LiNiPO4 (Pnma): theory against experiment

Band gap. Calculations give 1.60 eV with BEEF-vdW, 2.96 eV with r2SCAN+rVV10, 0.96 eV with DFT-LDA, 2.95 eV with r²SCAN, 1.25 eV with GGA-PBEsol, 1.51 eV with RPBE, 3.15 eV with MS2, 1.60 eV with vdW-DF2, 1.29 eV with vdW-DF-cx, 6.31 eV with PBE0, 1.44 eV with GGA-PBE, 5.51 eV with HSE, 1.46 eV with optB88-vdW and 1.49 eV with revPBE. Measurements give 5.1 eV (optical gap, powder, main absorption edge in diffuse reflectance).

Bulk modulus. Calculations give 116 GPa with r2SCAN+rVV10 and 111 GPa with r2SCAN+U. In the lab it is 94 GPa (powder, synchrotron XRD in a diamond anvil cell to 39.7 GPa).